As measured, bulk Lu2O3 (Ia-3) has a band gap of 5.5 eV (optical edge). According to HSE06@PBE, the (0001) A-type Lu2O3 surface (slab thickness = 17.2 Å) has a computed band gap of 5.6 eV.
At the HSE level, Ge_Sb (site 5 of 5) in BiSb5Te6 (space group P3m1, #156) (6.67% Ge doping) (remark: doubtful: the step to a band edge, which was taken from another method's bands, may not hold here) shows a computed gap between filled and empty levels of 0.000 eV.
According to GGA-PBE, the (001) HfTiSi4 surface (space group C2/m, #12) (slab thickness = 14.5 Å) has a surface energy of 1.5 J/m².
According to DFT-LDA, SiGeO4 (space group P63mc, #186) has an energy of formation of -2.2 eV per atom.
According to DFT-LDA, GeSb2Se2Te2 (space group R3m, #160) (remark: doubtful: the gap is so narrow that the bands may be inverted) has a mean electron mass of 0.11 electron masses.
At the GGA-PBEsol level, AgSbS2 (space group C2/c, #15) shows a mean distance from Ag to its 6 nearest neighbours of 2.753 Å.
At the RPBE level, LiLaSb2 (space group P4/nmm, #129) (remark: doubtful) shows a density of states within about 0.4 eV of the Fermi level of 0.243 states/eV per atom.
According to PBE0@PBE, the (0001) K3P surface (space group P63/mmc, #194) (slab thickness = 4.9 Å) has a computed smallest direct gap of 1.669 eV.
According to GGA-PBE, Li_V (q = 0) in Li2VAlO4 (space group Pmmn, #59) (32 atoms per supercell) has a net spin moment of the cell of 4 μB and a largest spin moment on one atom of 1.582 μB.
According to PBE+D3(BJ), a 2D form of GeS2 (space group P42/nmc, #137) (3L) has a mean electron mass of 0.24 electron masses.
According to PET-OMat-S (machine-learned potential), v_S (q = 0) in Cd3ZnS4 (space group P-43m, #215) (pure-element reservoirs, 32-atom supercell) has a defect formation energy of 2.5 eV.
According to HSE06@PBE, the (100) Si3GeSn2 surface (space group Imm2, #44) (H-passivated thin film, t = 4.1 Å) has an electron affinity of 3.1 eV.
According to DFT-LDA, Pb_In (site 1 of 2) in Y2Sc3In2N7 (space group Imm2, #44) (sublattice concentration 1/4) (remark: doubtful: it includes the strain energy of another functional's geometry) has a substitution energy of 2.0 eV.
According to PBE+D3(BJ), I substituting for Se (next to 3 Mo) in TaMoSe4 (space group P-6m2) (1 in 16) has a lattice constant a of 3.364 Å, a lattice constant c of 12.62 Å, a mean distance from the doped site to its 3 nearest neighbours of 2.745 Å and a change in volume per atom of 0.537 %.
At the GGA-PBEsol level, Cs3KCl2I2 (space group I4/mmm, #139) shows a volume of 47 Å³ per atom.
At the GGA-PBE level, Se_Mo (q = 0) in WMoS3Se (space group P3m1, #156) (24 atoms per supercell) shows a computed widest gap near the Fermi level of 0.420 eV and a computed gap between filled and empty levels of 0.000 eV.
According to r2SCAN+D3(BJ)-ATM, Si_B in BSb (space group F-43m, #216) (sublattice concentration 1/16) (remark: doubtful) has a net spin moment of the cell of 0.333 μB and a largest spin moment on one atom of 0.017 μB.
At the GGA-PBEsol level, the (100) surface of NbNi3 (space group Pmmn) (4.2 Å film) shows a work function of 4.9 eV.
At the BLYP level, TiS (space group P-6m2, #187) shows a mean Fermi velocity of 2.142 10⁵ m/s.
According to PBE+D3(BJ), Ge substituting for B (site 3 of 3) in AlBP2 (space group P3m1) (1 in 9) (remark: doubtful) has a net spin moment of the cell of 0.016 μB and a largest spin moment on one atom of 0.004 μB.
In experiments on CaAgAs (P-62m), the volume is 21.32 Å³/atom (diffraction). At the SevenNet-0 (machine-learned potential) level, CaAgAs (space group P-62m, #189) shows a volume of 22 Å³ per atom.
According to GGA-PBE, a neutral Bi vacancy in BiPd (space group P63/mmc) (32-atom cell) has a density of states within about 0.4 eV of the Fermi level of 0.511 states/eV per atom.
At the PET-OMat-S (machine-learned potential) level, the (11-20) surface of In2GaAl2P5 (space group R3m) (6.0 Å film) shows a surface energy of 0.7 J/m².
At the GGA-PBE level, B_C in Si4CGe3 (space group P1, #1) (sublattice concentration 1/4) shows a density of states within about 0.4 eV of the Fermi level of 0.101 states/eV per atom.